Calculated properties

- ordered CuIn0.5Ga0.5Se2 (I-42m, No. 121), +0.75% uniaxial strain parallel to [001]: SevenNet-l3i5 (machine-learned potential) volume per atom 24 A^3/atom
- platinum mercury oxide (PtHgO2) (P2_1/c, No. 14), -2% uniaxial strain parallel to [010]: SevenNet-0 (machine-learned potential) (remark: doubtful: it relaxed to a cell whose proportions differ from the given one's by over 8%) volume per atom 15 A^3/atom
- SnSiO4 (P2): GGA-PBE volume per atom 16 A^3/atom
- tantalum titanium vanadium carbide (Ta2TiVC4) (P2/m, No. 10): GGA-PBEsol volume per atom 10 A^3/atom
- trigonal tellurium (P3_121, No. 152), -0.75% uniaxial strain parallel to [11-20]: r²SCAN+D3(BJ) volume per atom 34 A^3/atom [measured: unstrained Te (P3121): volume 33.99 Å³/atom (diffraction)]
- manganese zinc selenide (MnZn4Se5) (R3m, No. 160): GGA-PBEsol volume per atom 23 A^3/atom
- 10H-silicon carbide (P3m1, No. 156): r²SCAN volume per atom 10 A^3/atom [measured: volume 10.34 Å³/atom (diffraction)]
- Si6GeC5 (P31m, No. 157), -3% uniaxial strain parallel to [11-20]: GGA-PBE volume per atom 12 A^3/atom
- calcium niobium vanadium oxide (CaNb5VO16) (Amm2, No. 38): PBE+U volume per atom 13 A^3/atom
- Ge5S4Se (I4/mmm): rSCAN volume per atom 20 A^3/atom
- Co2Pd2SiGe (P3m1): GGA-PBEsol volume per atom 13 A^3/atom
- Sr2ZrTiO6 (Fm-3m), -2% biaxial strain in the (111) plane: r²SCAN volume per atom 13 A^3/atom
- Cd3ZnS2Se2 (Pm): Stillinger-Weber (force field) volume per atom 25 A^3/atom
- sodium lanthanum hafnium oxide (NaLaHf2O6) (Amm2, No. 38), starting from the monoclinic Cm structure: GGA-PBE volume per atom 14 A^3/atom
- ordered SrHf0.5Ti0.5O3 (Amm2, No. 38), biaxially strained by -2.4% in the (001) plane: MACE-MPA-0+D3(BJ) (machine-learned potential) volume per atom 13 A^3/atom
- potassium copper vanadium selenide (KCu2VSe4) (Ama2, No. 40), biaxially strained by -3% in the (100) plane: MACE-MPA-0 (machine-learned potential) volume per atom 25 A^3/atom [measured: unstrained KCu2VSe4 (Ama2): volume 24.37 Å³/atom (293 K, diffraction)]
- cobalt nickel cadmium nitride (Co3Ni3Cd2N2) (Pmmm, No. 47): PET-OMat-S (machine-learned potential) volume per atom 11 A^3/atom
- barium palladium arsenide (BaPd2As2) (P4/mmm, No. 123): GGA-PBE volume per atom 22 A^3/atom
- zinc-blende SiGe (F-43m): GFN1-xTB (tight binding) volume per atom 23 A^3/atom
- platinum nickel germanide (PtNi3Ge4) (Pm, No. 6), biaxially strained by +3% in the (001) plane: PET-OMat-S (machine-learned potential) volume per atom 15 A^3/atom
- InGa3TeSe3 (P3m1), -0.8% biaxial strain in the (0001) plane: PBE+D3(BJ) volume per atom 27 A^3/atom
- Ge2Sc2Te5 (P-3m1, No. 164), biaxially strained by -2.4% in the (0001) plane: LDA volume per atom 26 A^3/atom
- ordered Ga0.5Al0.5P (R3m, No. 160): r²SCAN+D3(BJ) volume per atom 20 A^3/atom
- CaZn4Cu (Cmmm), +1.5% biaxial strain in the (001) plane: PET-MAD-S 1.6 (machine-learned potential) volume per atom 17 A^3/atom